DFT results

formula, space group, case, functional, remark, result, expt.
Heusler Ru₂MnGa, "Fm3̄m, No. 225", -, r2SCAN, -, energy of formation -0.33 eV per atom, -
MnPd, "Pm3̄m, No. 221", -, PBE+D3, in its own antiferromagnetic order, net moment 0.00 μB per atom, -
cubic NiO, -, -, r2SCAN, -, energy of formation -1.18 eV per atom, formation enthalpy = -240 kJ/mol (rock salt)
Heusler Co₂MnGe, -, -, LDA, -, lattice constant a 5.595 Å, a = 5.743 Å (Heusler)
1:2 ordered perovskite Ba₃MgNb₂O₉, -, -, r2SCAN, -, volume 13.7 Å³ per atom, volume = 13.65 Å³/atom (diffraction)
brucite Mg(OH)2, P-3m1, -, PBE0, -, lattice constant a 3.150 Å; lattice constant c 4.777 Å, "a = 3.131, c = 4.76 Å (brucite)"
hexagonal CdS, -, structure relaxed with r2SCAN+rVV10, HISS, -, calculated band gap 2.70 eV, "band gap = 2.42 eV (wurtzite, at Γ)"
SrMn2As2, P-3m1, -, r2SCAN0, -, calculated least direct gap 2.73 eV, -
shandite-type Co₃Sn₂S₂, -, -, LAK, -, lattice constant a 5.546 Å; lattice constant c 13.728 Å, "a = 5.364, c = 13.166 Å (298 K, neutron powder diffraction)"
Cr5B3, I4/mcm, -, PBEsol, -, energy of formation -0.47 eV per atom, "formation enthalpy = -248.9 kJ/mol (tetragonal, 298 K)"
ScCl₃, "R3̄, No. 148", -, MS2, -, lattice constant a 6.429 Å; lattice constant c 18.870 Å, "a = 6.384, c = 17.78 Å (BiI3 type)"
B11 TiAu, P4/nmm, -, HSEsol, -, energy of formation -0.45 eV per atom, -
rhombohedral B₄C, -, -, rVV10, -, bulk modulus 225 GPa, "bulk modulus = 235 GPa (ambient, ultrasonic)"
LuMnO3, P63cm, -, vdW-DF3-opt2, -, energy of formation -2.84 eV per atom, -
monoclinic KClO₃, "P2₁/m, No. 11", -, vdW-DF-cx, -, volume 17.5 Å³ per atom, volume = 17.05 Å³/atom (diffraction)
orthorhombic PdSe₂, -, -, RPBE, it relaxed far from the starting structure, volume 36.4 Å³ per atom, volume = 21.20 Å³/atom (diffraction)
CeCoIn5, P4/mmm, -, vdW-DF2, -, bulk modulus 47 GPa, bulk modulus = 72.8 GPa
Nb4AlC3, P63/mmc, -, AM05, -, lattice constant a 3.114 Å; lattice constant c 24.145 Å, "a = 3.13, c = 24.121 Å (powder, X-ray diffraction)"
Ag5SbS4, Cmc21, -, revPBE+D3, -, volume 19.4 Å³ per atom, volume = 20.87 Å³/atom (diffraction)
rhombohedral TiF3, R-3c, -, PBE+D3, -, net moment 0.25 μB per atom, -
CaWO₄, "I4₁/a, No. 88", -, MS2, without LO-TO splitting, top optical phonon 924 cm⁻¹, highest zone-centre phonon = 910 cm⁻¹ (spontaneous Raman)
farringtonite Mg₃(PO₄)₂, "P2₁/c, No. 14", -, PBEsol, -, lattice constant a 5.094 Å; lattice constant b 8.252 Å; lattice constant c 8.873 Å; cell angle β 120.85 degrees, "a = 5.077, b = 8.231, c = 8.833 Å (monoclinic alpha phase, powder XRD, on the paper's own axes)"
olivine-type Cd₂GeO₄, "Pnma, No. 62", -, r2SCAN0, -, calculated least direct gap 3.98 eV, -
Ti₂CS MAX phase, -, -, vdW-DF3-opt2, -, volume 12.3 Å³ per atom, volume = 12.49 Å³/atom (diffraction)
cubic spinel CdCr₂O₄, -, -, optB88-vdW, -, spin moment of Cr 2.38 μB, -
GdAs, Fm-3m, -, B3LYP, -, lattice constant a 5.965 Å, a = 5.862 Å (298 K)
TbB2, P6/mmm, -, revPBE+D3, -, volume 11.9 Å³ per atom, volume = 12.20 Å³/atom (diffraction)
gamma′-Fe₄N, -, -, r2SCAN0, -, spin moment of Fe 3.24 μB, "ordered moment = 3 μB (for Fe, corner site)"
β-FeB, -, -, B3LYP, -, bulk modulus 142 GPa, "bulk modulus = 248 GPa (powder, X-ray diffraction in a diamond anvil cell to 24 GPa)"
K₂SiO₃, "P2₁/c, No. 14", -, PBE0, it relaxed far from the starting structure, calculated least direct gap 6.17 eV, -
MnP-type PtGe, -, -, AM05, -, lattice constant a 5.718 Å; lattice constant b 3.701 Å; lattice constant c 6.076 Å, "a = 5.719, b = 3.697, c = 6.084 Å (diffraction, on the paper's own axes)"
LiV₃O₈, "P2₁/m, No. 11", -, r2SCAN+rVV10, -, volume 11.0 Å³ per atom, volume = 11.48 Å³/atom (diffraction)